Simulation summary

Q: What does HSE give for CaZrP2 (R-3m)?
A: The calculated E<sub>g</sub> is 0.0 eV.

Task: estimate the G0W0 with spin-orbit coupling result for In2AsP (P-4m2).
Answer: calculated E<sub>g</sub> 0.8 eV

Task: estimate the r²SCAN result for VMnFe4Si2 (R-3m).
Answer: E<sub>f</sub> -0.3 eV atom⁻¹

Q: What does r2SCAN+rVV10 give for ZrS<sub>2</sub>Br<sub>2</sub> (C2/m)?
A: The rigidity modulus is 13 GPa and the Young's modulus E is 32 GPa.

Task: estimate the r2SCAN+rVV10 result for CaPtSb (Pnma).
Answer: E<sub>f</sub> -1.1 eV atom⁻¹

Q: What does r2SCAN+rVV10 give for V3Te2 (I4/mmm)?
A: The density ρ is 6.83 g/cm³, the energy relative to the most stable decomposition products is 247 meV/atom, the cohesive energy is 4.22 eV atom⁻¹ and the DOS at the Fermi level is 0.42 per eV per atom.

Task: estimate the r²SCAN result for Ga<sub>4</sub>GeS<sub>4</sub> (Pa-3).
Answer: E<sub>f</sub> -0.7 eV atom⁻¹

Task: estimate the AFQMC on the volume (with the RPA's size correction) result for Rb3Au2Br (I4/mmm).
Answer: AFQMC bulk modulus 15.2 GPa, V<sub>0</sub> (AFQMC) 40.85 Å³/atom and volume correction ΔV/V from AFQMC -2.6 %

Q: What does r²SCAN give for Ti<sub>3</sub>MnB<sub>4</sub> (Pm) (NSP calculation)?
A: The density ρ is 5.14 g/cm³, the cohesive energy is 6.03 eV atom⁻¹ and the DOS at the Fermi level is 0.308 per eV per atom.

Task: estimate the TASK result for Ge(SeO<sub>3</sub>)<sub>2</sub> (P2<sub>1</sub>/c).
Answer: calculated offset of the lowest direct gap above the band gap from the TASK meta-GGA 0.06 eV

Q: What does r2SCAN+U+rVV10 give for alpha-VO(SO4) (P4/n)?
A: The calculated min. direct gap is 1.95 eV.

Q: What does r²SCAN give for the (21-31) surface of InAsO3 (R3m)?
A: The surface energy σ is 0.9 J/m².

Task: estimate the r2SCAN+rVV10 result for Mg<sub>5</sub>O<sub>4</sub>(OH)<sub>2</sub> (P-3m1).
Answer: bulk elastic modulus 102 GPa

Q: What does r2SCAN+rVV10 give for Ba<sub>6</sub>N<sub>3</sub>Br<sub>2</sub>Cl (P-3m1)?
A: The bulk elastic modulus is 45 GPa.

Task: estimate the r²SCAN result for Tb<sub>2</sub>Rh<sub>9</sub>B<sub>6</sub> (P6/mmm).
Answer: shear strain at maximum shear stress 18 % and ideal strength τ<sub>max</sub> for (001)[100] shear 13.2 GPa

Task: estimate the AFQMC on cohesion (with the RPA's size correction) result for γ-Li<sub>2</sub>BeSiO<sub>4</sub>.
Answer: AFQMC atomization energy per atom 5.70 eV atom⁻¹ and relative correlation contribution to the cohesive energy 28 %

Task: estimate the HSE result for MgCdZn<sub>2</sub>Se<sub>4</sub> (I-4).
Answer: calculated E<sub>g</sub> 2.4 eV

Task: estimate the HSE result for Ba<sub>4</sub>FeNbO<sub>8</sub> (P2<sub>1</sub>/c).
Answer: calculated min. direct gap 4.24 eV, density ρ 5.82 g/cm³ and energy relative to the most stable decomposition products -20 meV/atom

Task: estimate the HSE result for LuSb3O9 (Cc).
Answer: calculated min. direct gap 3.05 eV

Q: What does HSE give for IrSbSe<sub>4</sub> (C2/m)?
A: The calculated min. direct gap is 0.69 eV and the calculated SOC-corrected band gap is 0.32 eV.

Task: estimate the r²SCAN result for Pr2Fe3CoGe4 (P-4m2).
Answer: cell volume per atom 18 Å³/atom

Task: estimate the r²SCAN result for Sr<sub>3</sub>CaCl<sub>4</sub>F<sub>4</sub> (P4mm).
Answer: cell volume per atom 19 Å³/atom

Q: What does r²SCAN give for MnCuGa (P6<sub>3</sub>/mmc)?
A: The cell volume per atom is 14 Å³/atom.

Q: What does HSE06, without spin-orbit coupling give for KSmO<sub>2</sub> (R-3m) (remark: 4f levels left out)?
A: The calculated band gap E<sub>g</sub> in the photovoltaic cell is 5.28 eV.

Task: estimate the r²SCAN result for Cu<sub>2</sub>BeSiTe<sub>4</sub> (I-4).
Answer: net magnetic moment μ 0.0 μB/atom

Task: estimate the r²SCAN result for the (101) face of Ag<sub>2</sub>MnGeS<sub>4</sub> (I-4).
Answer: surface energy σ 0.5 J/m²

Q: What does diffusion Monte Carlo on cohesion (with LDA's fixed nodes, against r2SCAN) give for Ba3Si6O9N4 (P3)?
A: The cohesive energy correction ΔE<sub>coh</sub> from diffusion quantum Monte Carlo is 0.02 eV atom⁻¹.

Q: What does the RPA on formation and cohesion (on r2SCAN's orbitals) give for Li<sub>2</sub>InAlSe<sub>4</sub> (I-4)?
A: The cohesive energy E<sub>coh</sub> from ACFDT-RPA is 3.43 eV atom⁻¹.

Task: estimate the r2SCAN+rVV10 result for the (110) surface of Si2(CN2)N2 (Aea2) (remark: perhaps lowered by a distortion).
Answer: surface energy σ 1.6 J/m²

Q: What does r²SCAN give for W<sub>2</sub>Si (Fddd)?
A: The cell volume per atom is 14 Å³/atom.

Q: What does r²SCAN give for orthorhombic BaSi<sub>2</sub>?
A: The bulk elastic modulus is 34 GPa.
Measurements on BaSi2 (Pnma) find a bulk modulus of 27.94 GPa (powder, high-pressure X-ray diffraction).

Q: What does r²SCAN give for Ba<sub>2</sub>Nb<sub>2</sub>TeO<sub>10</sub> (Pbca)?
A: The rigidity modulus is 45 GPa and the Young's modulus E is 115 GPa.